- Si2H (R-3m): HSE06+D3 cell volume per atom 16.6 A^3/atom
- Ta-W-Ru compound Ta2WRu (P4/mmm): r2SCAN cell volume per atom 16.3 A^3/atom
- mercury tin chloride Hg2SnCl6 (C2/m): r2SCAN+rVV10 cell volume per atom 29.2 A^3/atom
- Ge6HBr5 (P3m1): vdW-DF-cx cell volume per atom 26.2 A^3/atom
- WOSCl6 (P1): r2SCAN+rVV10 cell volume per atom 24.2 A^3/atom
- lithium iron technetium oxide Li2FeTcO6 (R-3): r2SCAN+U cell volume per atom 9.8 A^3/atom
- YSBr (Pmmn): HSE06+D3 cell volume per atom 27.9 A^3/atom
- technetium ruthenium germanide TcRu3Ge4 (P2_1): r2SCAN cell volume per atom 14.3 A^3/atom
- thallium silver iodide TlAgI2 (I4/mcm): r2SCAN+rVV10 cell volume per atom 32.9 A^3/atom; vs experiment: volume 33.30 Å³/atom (diffraction)
- AlRhO3 (R3m): r2SCAN cell volume per atom 9.8 A^3/atom
- AuSbAs (P2_13): r2SCAN+rVV10 cell volume per atom 22.5 A^3/atom
- MoPoO8S (P3m1): r2SCAN cell volume per atom 13.7 A^3/atom
- potassium ruthenium boride KRu2B2 (I4/mmm): r2SCAN cell volume per atom 18.3 A^3/atom
- Sc-Ni compound ScNi2 (Fd-3m): PBE cell volume per atom 13.8 A^3/atom; vs experiment: volume 13.84 Å³/atom (diffraction)
- LuTaC2 (R-3m): r2SCAN cell volume per atom 12.4 A^3/atom
- ZnTiB2O6 (R-3): r2SCAN cell volume per atom 9.1 A^3/atom